Task: estimate the HSE06+D3 result for CdZnSeS [R3m].
Answer: theoretical smallest direct band-gap energy Eg,dir 1.71 eV, theoretical band gap including spin-orbit coupling 1.57 eV, density 5.16 g/cm3 and decomposition energy (negative if stable) 79 meV/atom
In experiments on Cd0.5Zn0.5S0.5Se0.5 (wurtzite, P63mc), the band gap is 2.45 eV (film, 300 K, optical transmission).

Q: What does HSE06 give for Ba₂HfO₄ [Pbam]?
A: The theoretical smallest direct band-gap energy Eg,dir is 4.47 eV.

Q: What does HSE06 give for Ti₂SnO₆ [P4₂/mnm]?
A: The theoretical smallest direct band-gap energy Eg,dir is 3.28 eV.

Task: estimate the r2SCAN+rVV10 result for CdZnTe₂ [P4̄m2].
Answer: theoretical smallest direct band-gap energy Eg,dir 1.38 eV